Simulation summary

Task: estimate the DFT (r2SCAN) result for Nb1 Ni3 in #194.
Answer: mass density 9.282 g/cm³, mean distance to the closest neighbouring atom 2.498 Å, a 5.091 Å, unit-cell parameter c 4.287 Å and average distance from Nb to its 12 nearest neighbors 2.583 Å

Task: estimate the hybrid DFT (HSE06) result for Zn4SeTe3 in R3m.
Answer: onset of the high-absorption region (α ≥ 10/μm) 3.236 eV, reflectance (589 nm) 25.07 %, refractive index n (λ = 589 nm) 2.998, k at 589 nm 0.144, refractive index n (λ = 193 nm) 1.800 and k at 193 nm 2.637

Q: What does DFT-PBEsol give for Eu1 H1 Li1 Te1 in #129?
A: The mean atomic volume is 19 Å³ per atom.

Q: What does PET-OMat-S (machine-learned potential) give for ReAuGa2 in Pmma?
A: The E_f is 0.1 eV per atom.

Task: estimate the hybrid DFT (HSE06) result for Cd1 Nb2 Ti1 in #131.
Answer: E_f 0.1 eV per atom

Task: estimate the hybrid DFT (HSE06) result for Al2Si2SbP in Pm (1 + 1 superlattice).
Answer: hole effective mass m_h* harmonically averaged over directions 0.269 m0

Task: estimate the DFT-PBEsol result for Ag3 Cu2 Zr1 in #44.
Answer: computed band gap 0.0 eV

Task: estimate the r²SCAN+rVV10 result for Pb2 S1 Se2 Sn2 Te1 in #8 (2/2 superlattice).
Answer: mean atomic volume 29 Å³ per atom

Q: What does DFT (r2SCAN) give for Pb1 Pd6 Sn1 in #166 (2/2 superlattice)?
A: The mass density is 12.17 g/cm³, the mean distance to the closest neighbouring atom is 2.821 Å, the a is 5.710 Å, the unit-cell parameter c is 27.96 Å, the average distance from Sn to its 12 nearest neighbors is 2.837 Å and the average distance from Pb to its 12 nearest neighbors is 2.873 Å.

Q: What does CHGNet 0.3.0 (machine-learned potential) give for wurtzite magnesium sulphide?
A: The shear modulus (VRH average) is 13.78 GPa, the Young's modulus (Voigt–Reuss–Hill average) is 37.31 GPa, the elastic stiffness constant C11 is 56.65 GPa, the elastic stiffness constant C12 is 37.03 GPa, the elastic stiffness constant C13 is 30.58 GPa and the elastic stiffness constant C33 is 72.90 GPa.

Task: estimate the DFT (r2SCAN) result for CdTiAlGa in Pmm2 (2 + 2 superlattice).
Answer: B_0 105 GPa

Task: estimate the SevenNet-l3i5 (machine-learned potential) result for Ir1 O3 Sr1 in #63.
Answer: mean atomic volume 13 Å³ per atom

Measurements on PbS0.5Se0.5 (alloy, Fm-3m) find a band gap of 0.33 eV (300 K).
Task: estimate the HISS result for Pb2 S1 Se1 in #123 (3/3 superlattice).
Answer: computed band gap 0.8 eV

When RhAl (Pm-3m) is measured, the density is 8.1 g/cm³ (X-ray) and a = 2.98 Å (CsCl type).
Task: estimate the DFT (r2SCAN) result for B2 rhodium aluminide in #221.
Answer: mass density 8.170 g/cm³, mean distance to the closest neighbouring atom 2.579 Å, a 2.978 Å and average distance from Al to its 8 nearest neighbors 2.579 Å

Task: estimate the hybrid DFT (HSE06) result for As2 In2 K1 Na1 in #11 (2/2 superlattice).
Answer: computed band gap 0.9 eV

Task: estimate the RPA@r²SCAN result for Co3 Rh3 V2 in #166 (1/1 superlattice).
Answer: E_f -0.2 eV per atom